rev-vdW-DF2 gives Cd2Si2P3I3 [Cm] a V/N of 25.0 Å3/atom.

r²SCAN gives sodium ferrite (NaFeO2) [C2/m] (+1.6% biaxial strain in the (100) plane) a magnetic moment of 0.00 μ_B/atom. In experiments on unstrained NaFeO2 (R-3m), the saturation moment per atom is 1.25 μB (in a saturating field, pulsed-field magnetization to 25 T).

GGA-PBE predicts that Si2CGe [P3m1] (+2% biaxial strain in the (10-10) plane, other dimensions held) (remark: doubtful) has an E(ε) − E(0) of 9.229 meV atom⁻¹.

GGA-PBEsol predicts that La2Co3 [Cmce] (+2% biaxial strain in the (001) plane) has a first-shell La bond distance (max.) of 3.674 angstrom and an out-of-plane strain normal to (001) of -3.602 %.

r²SCAN gives MgHgF3 [Pm-3m] a theoretical band-gap energy of 0.00 eV.

GGA-PBEsol predicts that β-NiZn [Pm-3m] has a DOS near E_F (about ±0.2 eV) of 0.575 states/eV per atom and a mean Fermi velocity ⟨v_F⟩ of 4.549 10⁵ m/s.

HSE predicts that Mg2ZnO3 [P-3m1] (-1% uniaxial strain along [0001]) has a theoretical smallest valence-to-conduction band gap at the same k-point of 5.133 eV.

MACE-MPA-0 (machine-learned potential) gives Pb2HfTiO6 [P4mm] a C11 of 240.1 GPa, a C12 of 75.09 GPa, a C13 of 80.36 GPa, a C33 of 104.1 GPa and a C44 of -127.2 GPa.

GGA-PBEsol predicts that NaLiB2F8 [Amm2] has an enthalpy of formation of -2.95 eV per atom.

SCAN gives a two-dimensional structure of In4Se3S (remark: doubtful) a directional harmonic mean hole mass ⟨1/m_h*⟩⁻¹ of 3.285 m₀.

r2SCAN+rVV10 gives layered LiMoO2 [R-3m] a DOS at E_F of 0.228 states/eV per atom and a mean Fermi velocity ⟨v_F⟩ of 7.692 10⁵ m/s.

GGA-PBE predicts that CaCuTiO4 [I4mm] has a V/N of 11.2 Å3/atom.